Computed values

Q: What does vdW-DF3-opt1 give for Ta4Ni3 [P6/mmm]?
A: The electronic density of states near the Fermi level (within about 0.2 eV) is 0.904 states/eV per atom.

Q: What does DFT-HSE06 give for hexagonal GeRuTi [No. 189]?
A: The electronic density of states near the Fermi level (within about 0.2 eV) is 0.419 states/eV per atom.

Task: estimate the DFT-PBEsol result for rhombohedral AlInO3 [No. 160] ((11-20) biaxial strain, ε = -2.4%).
Answer: V/N 10.6 A^3/atom

Q: What does rVV10 give for monoclinic Pt3S3Se5Ti [No. 6] (in the ZrPt3S3Se5 lattice) (remark: without LO-TO splitting)?
A: The highest optical phonon frequency at Γ is 346 cm⁻¹.

Task: estimate the DFT (LDA) result for tetragonal CsLiSe [No. 129] (remark: doubtful).
Answer: electron effective mass 0.57 m0

Q: What does DFT-HSE06 give for monoclinic BiLaNa2S3Te [No. 6] (+1% [001] uniaxial strain)?
A: The theoretical direct band gap is 2.682 eV.

Task: estimate the N12 result for orthorhombic CsKSiTe4Zn [No. 23].
Answer: hole effective mass mh* harmonically averaged over directions 0.528 m0, ω_max(Γ) of the simulation cell 361.1 cm⁻¹ and alloy formation enthalpy from the I-42m parent compounds Cs2ZnSiTe4 and K2ZnSiTe4 8.741 meV/atom

Task: estimate the AM05 result for In3SbSe2 [Immm] (at 0.5 GPa).
Answer: V/N 25.3 A^3/atom

Q: What does DFT-r2SCAN give for orthorhombic ordered Ge0.5Si4.5C [No. 25] (+2.4% uniaxial deformation along [100], cell otherwise fixed)?
A: The theoretical energy band gap is 0.00 eV.

Task: estimate the GFN1-xTB (tight binding) result for orthorhombic Al4AsNP2 [No. 38].
Answer: Hill shear modulus 31.40 GPa, Hill-averaged Young's modulus 82.02 GPa, Voigt-Reuss-Hill Poisson ratio ν_VRH 0.306, Vickers hardness predicted by an empirical model 4.741 GPa, vL (polycrystal) 6.334 km s⁻¹ and polycrystalline shear wave velocity 3.348 km s⁻¹

Q: What does RPA@r²SCAN give for trigonal Al2CaGeO8Si [No. 143]?
A: The ΔEf is -3.01 eV per atom.

Task: estimate the PET-OMat-S (machine-learned potential) result for rhombohedral ordered In0.4Al0.6P0.8As0.2 [No. 160] (in the In2Ga3P4As lattice).
Answer: lowest ω_opt(Γ) (< 0 if imaginary) 41.52 cm⁻¹

Task: estimate the LAK result for tetragonal LiNaS [No. 129].
Answer: theoretical energy band gap 4.32 eV

Q: What does EAM (force field) give for ZrPd [P4/nmm] (remark: doubtful: it relaxed to a cell whose proportions differ from the given one's by over 8%)?
A: The C44 is 63.76 GPa and the Voigt-Reuss-Hill Poisson ratio ν_VRH is 0.409.

Task: estimate the DFT-HSE06 result for MnCo2Sn [Fm-3m] (+1.5% uniaxial strain along [110]) (remark: doubtful).
Answer: V/N 15.1 A^3/atom
As measured, unstrained MnCo2Sn (Fm-3m) has a volume of 13.57 Å³/atom (diffraction).

Task: estimate the rSCAN result for rhombohedral BiNaSTe [No. 160].
Answer: theoretical direct band gap 1.876 eV